DFT results

Nb4B2SnSe [P-6m2]
functional: HSE
lowest optical-branch frequency at the BZ center (negative for an imaginary mode): 92.81 cm^-1

RbCu3Se2 [P-3m1]
functional: GGA-PBEsol
lowest optical-branch frequency at the BZ center (negative for an imaginary mode): 65.52 cm^-1
average electronic part of the relative permittivity: 6.016
isotropic average of the lattice thermal conductivity tensor at 300 K: 1.037 W/mK
in-plane (⊥ c) lattice thermal conductivity at 300 K: 1.181 W/mK
κ_L along the c axis at 300 K: 0.750 W/mK
mean phonon thermal conductivity κ_ph at 300 K, excluding phonon-isotope scattering: 1.040 W/mK

LaCeIr2Ga6 [Amm2], ε_biax = +2% in the (001) plane
functional: GGA-PBEsol
lowest optical-branch frequency at the BZ center (negative for an imaginary mode): 44.78 cm^-1

Ca2Al3 [Immm]
functional: HSE
lowest optical-branch frequency at the BZ center (negative for an imaginary mode): 88.50 cm^-1

Ru4NiAl5 [P4/mmm]
functional: GGA-PBEsol
lowest optical-branch frequency at the BZ center (negative for an imaginary mode): 84.79 cm^-1
phonon resistivity ρ_ph perpendicular to c at T = 300 K: 9.145 μΩ cm
c-axis electron-phonon resistivity at 300 K: 17.89 μΩ cm
electron-phonon interaction constant lambda: 0.324
conduction-electron mean free path at 300 K: 8.582 nm

Sr2Sc3InO8 [Cm], +1.5% biaxial strain in the (100) plane
functional: r²SCAN
lowest optical-branch frequency at the BZ center (negative for an imaginary mode): 81.17 cm^-1

InGa2Al3Sb6 [P3m1], at 3 GPa
functional: r²SCAN
lowest optical-branch frequency at the BZ center (negative for an imaginary mode): 28.00 cm^-1

RuNi2Ag [R-3m]
functional: PET-OMat-S (machine-learned potential)
lowest optical-branch frequency at the BZ center (negative for an imaginary mode): 68.77 cm^-1

In2BaCl2Br2 [C2/m]
functional: rVV10
lowest optical-branch frequency at the BZ center (negative for an imaginary mode): 24.02 cm^-1

Ca3ZnO4 [Pm]
functional: GGA-PBEsol
lowest optical-branch frequency at the BZ center (negative for an imaginary mode): 64.38 cm^-1
average electronic part of the relative permittivity: 3.777
long-wavelength index of refraction (isotropic average): 1.943

Mg7Se3Te4 [R3m]
functional: r²SCAN
lowest optical-branch frequency at the BZ center (negative for an imaginary mode): 22.50 cm^-1

zinc-blende ZnSe [F-43m], +2.25% shear strain between [110] and [001]
functional: GGA-PBEsol
lowest optical-branch frequency at the BZ center (negative for an imaginary mode): 207.8 cm^-1
isotropic average of the lattice thermal conductivity tensor at 300 K: 19.31 W/mK
mean phonon thermal conductivity κ_ph at 300 K, excluding phonon-isotope scattering: 20.32 W/mK
expt.: unstrained ZnSe (F-43m): thermal conductivity = 19 W/(m K) (300 K)